With LDA, we obtain for MnFePtNi in Cmmm (at 3 GPa) a mean atomic volume of 11.4 Å3/atom.

With PBE, we obtain for Ba2AlVO6 in Pmm2 (remark: doubtful: it includes the strain energy of another functional's geometry) a formation energy from the elements of -2.81 eV per atom.

Calculations on InGaAl2P4 in R3m with GFN1-xTB (tight binding) yield a mean atomic volume of 22.8 Å3/atom.

With PBE, we obtain for GaFeLa2O6 in No. 148 (remark: not the ground state; without LO-TO splitting) a highest-frequency Γ mode without LO–TO splitting of 642 cm⁻¹.

With r²SCAN, we obtain for Co5Pt2Cu in P3m1 an electronic DOS in a window of about ±0.2 eV centered on the Fermi energy of 0.752 states/eV per atom, a spin polarisation in the vicinity of the Fermi level of -62.10 % and a highest spin moment of any atom of 2.061 Bohr magnetons.

With PBEsol, we obtain for Ti2CN in Pmmn (+1.6% uniaxial strain along [010], other dimensions held) an electronic DOS in a window of about ±0.2 eV centered on the Fermi energy of 0.295 states/eV per atom, a total energy per atom referenced to zero strain of 4.259 meV per atom and a uniaxial stress (tension positive) of 8.893 GPa.

With PBE, we obtain for PtPdSbI in No. 156 (remark: doubtful: it relaxed to a cell whose proportions differ from the given one's by over 8%) an electronic DOS in a window of about ±0.2 eV centered on the Fermi energy of 0.393 states/eV per atom and a ⟨vF⟩ of 4.995 10⁵ m/s.

With PBEsol, we obtain for TiVCN in No. 123 (-1% uniaxial strain parallel to [001]) a unit-cell parameter a of 2.970 Å, a c of 4.101 Å, a density ρ of 5.729 g cm⁻³, an average nearest-neighbor distance of 2.050 Å, a d_min(C–first shell) of 2.050 Å and a first-shell C bond distance (max.) of 2.100 Å.

With optB86b-vdW, we obtain for Ta2CuAgO6 in No. 155 (-1% uniaxial strain parallel to [0001]) (remark: doubtful: it includes the strain energy of another functional's geometry) a total energy per atom referenced to zero strain of 0.689 meV per atom.

Calculations on CdZnSe2 in No. 160 with HSE06@PBE yield a calculated minimum vertical band gap of 1.581 eV. When CdZnSe2 (alloy, F-43m) is measured, the band gap is 2.1 eV (experimental value quoted from Adachi's 2009 compilation).

With LDA, we obtain for Ga2O3 in Ia-3 (remark: doubtful: it includes the strain energy of another functional's geometry) a formation energy from the elements of -2.12 eV per atom. When Ga2O3 (C2/m) is measured, the formation enthalpy is -1089 kJ/mol, or -2.258 eV/atom (298 K, Kubaschewski thermochemical tables).

With GW (G₀W₀@PBE), we obtain for 4H-silicon carbide (+0.75% equibiaxial strain in (0001)) a calculated minimum vertical band gap of 4.285 eV. Measurements on unstrained SiC (cubic, F-43m) find a smallest direct gap of 6.0 eV (300 K).

Calculations on B1 lutetium monosulfide with PBE yield a density ρ of 8.841 g cm⁻³, an average nearest-neighbor distance of 2.689 Å, a unit-cell parameter a of 5.378 Å and a mean S-site bond distance (CN = 6) of 2.689 Å. When LuS (Fm-3m) is measured, a = 5.355 Å (NaCl type, 298 K).

With PBEsol, we obtain for CuAu-ordered Ga2PAs a density ρ of 4.773 g cm⁻³, an average nearest-neighbor distance of 2.388 Å, a unit-cell parameter a of 3.923 Å, a c of 5.546 Å and a mean Ga-site bond distance (CN = 4) of 2.402 Å.

Calculations on Mn3Fe3GaBi in P-6m2 with PBEsol yield an electronic DOS in a window of about ±0.2 eV centered on the Fermi energy of 0.876 states/eV per atom, a spin polarisation in the vicinity of the Fermi level of 14.11 % and a highest spin moment of any atom of 2.066 Bohr magnetons.

With LDA, we obtain for CuSO4 in F-43m a formation energy from the elements of -1.10 eV per atom. Experiment gives CuSO4 (chalcocyanite, Pnma) a formation enthalpy of -771.4 kJ/mol (298.15 K).

Calculations on WHf2TaO8 in No. 35 with RPBE yield a calculated energy band gap of 0.00 eV.

With PBE+D3(BJ), we obtain for indium monosulfide in No. 12 (lattice parameters set to InSe values) an average nearest-neighbor distance of 2.581 Å and a mean S-site bond distance (CN = 3) of 2.609 Å.

Calculations on SiGe in No. 8 (-1.5% uniaxial strain parallel to [100]) with PET-OMat-S (machine-learned potential) yield a mean atomic volume of 23.5 Å3/atom.

With GFN1-xTB (tight binding), we obtain for RhRu11 in No. 38 an arithmetic mean of the Voigt and Reuss shear moduli of 134.3 GPa, a VRH Young's modulus of 332.6 GPa, a Voigt-Reuss-Hill Poisson ratio ν_VRH of 0.238, a vL (polycrystal) of 5.723 km/s, a transverse acoustic velocity vT in polycrystalline form of 3.354 km/s and an elastic Debye temperature θD of 458.5 K.

Calculations on MoW2TaSe8 in No. 156 with GFN1-xTB (tight binding) yield a mean atomic volume of 19.0 Å3/atom.

With r2SCAN+D3(BJ), we obtain for AlBN2 in No. 25 (at 1 GPa) a mean atomic volume of 11.3 Å3/atom.

Calculations on lanthanum lutetium oxide in No. 12 (+1% uniaxial strain parallel to [100]) with r²SCAN yield a total energy per atom referenced to zero strain of 0.344 meV per atom and a uniaxial stress (tension positive) of 1.029 GPa.

Calculations on TaZr2HfSe8 in No. 12 (+2.4% shear, axes [001] and [010]) with PBEsol (remark: doubtful) yield an electronic DOS in a window of about ±0.4 eV centered on the Fermi energy of 0.284 states/eV per atom.